GdOF (R-3m): calculated and measured properties

Lattice constant c
- calculated, DFT-PBEsol: 19.17 Å
- experiment: 19.258 Å (powder, X-ray diffraction)
- experiment: 19.268 Å (rhombohedral)
- experiment: 19.269 Å (powder X-ray diffraction)

Formation energy
- calculated, DFT-HSE06: -3.943 eV/atom
- calculated, DFT-PBE: -3.79 eV/atom
- calculated, DFT-r2SCAN: -4.108 eV/atom
- experiment: -1201 kJ/mol, or -4.148 eV/atom (formation enthalpy, powder, 298 K, oxide melt drop solution calorimetry)

Lattice constant a
- calculated, DFT-PBEsol: 3.835 Å
- experiment: 3.868 Å (powder X-ray diffraction)
- experiment: 3.865 Å (powder, X-ray diffraction)
- experiment: 3.869 Å (rhombohedral, hexagonal axes)